| Crystal | Space group | Case | experiment | Method | Remark | Result |
|---|---|---|---|---|---|---|
| Ti3SiC | Pm-3m | - | - | DFT (r2SCAN) | - | volume 13.9 Å³ per atom |
| hexagonal ZrNbN2 | P-6 | using the ZrWN2 cell parameters | - | hybrid DFT (HSE06) | - | calculated band gap 0.00 eV |
| AgNiO2 | C2/m | - | - | DFT (r2SCAN) | - | density of states within about 0.4 eV of the Fermi level 0.655 states/eV per atom; highest zone-centre vibration of the computed cell 551.4 cm⁻¹ |
| Ti3VCN3 | P4mm | - | - | vdW-DF2 | - | volume 10.0 Å³ per atom |
| cubic ordered NaBr0.25Cl0.75 | Pm-3m | - | - | DFT (LDA) | - | volume 21.4 Å³ per atom |
| Y3AuAl3Si2 | P-62m | - | - | PET-OMat-S (machine-learned potential) | - | bulk modulus 91 GPa |
| rhombohedral In2Ga2P3Bi | R3m | - | - | DFT-PBEsol | - | density of states within about 0.2 eV of the Fermi level 0.090 states/eV per atom; shear modulus (Hill average) 29.70 GPa; Young's modulus (Hill average) 76.64 GPa; elastic constant C11 104.8 GPa; elastic constant C12 42.78 GPa; elastic constant C13 34.03 GPa |
| monoclinic K3La2TbS6 | C2/m | - | - | SCAN+rVV10 | - | net moment 0.50 μB per atom |
| V2Pd2C | R-3m | - | - | DFT-PBEsol | - | elastic constant C33 382.7 GPa; elastic constant C44 75.95 GPa; Drude plasma energy (mean over directions) 4.861 eV; Drude plasma energy (in the basal plane) 5.630 eV; Drude plasma energy (along c) 2.737 eV; resistivity times mean free path, ρλ (mean over directions) 7.252 10⁻¹⁶ Ω m² |
| tetragonal Hg5Zn2Te7 | I-4m2 | - | - | Stillinger-Weber (force field) | - | shear modulus (Hill average) 15.62 GPa; Young's modulus (Hill average) 42.01 GPa; elastic constant C11 71.05 GPa; elastic constant C12 29.53 GPa; elastic constant C13 36.26 GPa; elastic constant C33 60.45 GPa |
| bixbyite alumina | Ia-3 | - | Al2O3 (corundum, R-3c): highest zone-centre phonon 751 cm⁻¹ (ceramic, Raman backscattering) | LC-ωPBE+SOC | without LO-TO splitting | top optical phonon 835 cm⁻¹ |
| trigonal ZrTaSnSe6 | P3m1 | - | - | HSE06+D3(BJ) | - | density of states within about 0.2 eV of the Fermi level 0.242 states/eV per atom; shear modulus (Hill average) 31.48 GPa; Young's modulus (Hill average) 76.99 GPa; elastic constant C11 133.5 GPa; elastic constant C12 31.81 GPa; elastic constant C13 15.01 GPa |
| cubic MgYPdRh | F-43m | using the MgYPdAu cell parameters | - | WC | doubtful: the average over energy may be far from the value at the Fermi level itself, and can even change the other way | density of states within about 0.2 eV of the Fermi level 0.492 states/eV per atom |
| Pt2SSe | P-4m2 | -1% uniaxial strain along [110] | - | PET-OMAD-S (machine-learned potential) | - | volume 19.7 Å³ per atom |
| trigonal Mg2EuAs2 | P-3m1 | ε_biax = -0.5% in the (0001) plane | - | DFT-PBEsol | - | volume 23.2 Å³ per atom |
| trigonal Al4NP2Sb | P3m1 | using the Ga4NP2Sb cell parameters | - | MS-PBEl | - | density of states within about 0.2 eV of the Fermi level 0.082 states/eV per atom |
| tetragonal germanium arsenide | - | - | GeAs (monoclinic layered, C2/m): band gap 0.8 eV (single crystal, 77 K, scanning tunnelling spectroscopy) | DFT (LDA) | - | calculated band gap 0.00 eV |
| NiSnF6 | R-3 | at 10 GPa | - | MS-PBEl | - | largest spin moment on one atom 1.764 μB |
| tetragonal Sr3PbSe4 | P4/mmm | ε_biax = -0.5% in the (001) plane | - | hybrid DFT (HSE06) | - | calculated smallest direct gap 1.741 eV |
| ZrPtNi4 | F-43m | - | - | MACE-MPA-0 (machine-learned potential) | - | lowest optical phonon at the zone centre (negative if imaginary) 101.9 cm⁻¹ |
| rhombohedral Mg2CdZn2S5 | R3m | - | - | PET-OMat-S (machine-learned potential) | - | shear modulus (Hill average) 22.06 GPa; Young's modulus (Hill average) 58.78 GPa; elastic constant C11 89.50 GPa; elastic constant C12 45.25 GPa; elastic constant C13 38.13 GPa; elastic constant C33 105.0 GPa |
| B2AsSb | R3m | -1.5% uniaxial strain along [1-100] | - | DFT-PBEsol | - | calculated smallest direct gap 1.389 eV |
| LiScSe2 | R-3m | - | - | DFT-PBEsol | - | calculated smallest direct gap 1.843 eV |
| rhombohedral potassium tantalate | R-3 | - | KTaO3 (Pm-3m): volume 12.69 Å³/atom (298 K, diffraction) | DFT (LDA) | - | volume 14.4 Å³ per atom |
| tetragonal BaAgSeF | P4/nmm | +1% [100] uniaxial strain | - | AK13 | - | calculated smallest direct gap 2.566 eV |
| NbTaMo4 | P3m1 | - | - | HISS | - | calculated band gap 0.00 eV |
| V2CO | P4/mmm | - | - | DFT-PBEsol | not the ground state; without LO-TO splitting | top optical phonon 556 cm⁻¹ |
| monoclinic Zr3S3SeTe2 | Cm | - | - | r2SCAN+D3(BJ) | - | mean distance from the Zr site to its 6 nearest neighbours 2.716 Å |
| trigonal LaAgSeS | P3m1 | - | - | rMS-RPBEl | - | energy of formation -1.29 eV per atom |
| rhombohedral ordered Rb0.8K0.2H | R-3m | - | - | DFT (r2SCAN) | - | lattice constant a 4.194 Å; lattice constant c 51.48 Å; density 2.452 g/cm³; mean distance to the nearest neighbour 2.958 Å |
| SnSbO2I | I4mm | - | - | GW (G0W0 from PBEsol) | - | calculated band gap 1.94 eV |
| Li2SrCaSb2 | P-3m1 | - | - | PET-MAD-S 1.6 (machine-learned potential) | - | volume 26.3 Å³ per atom |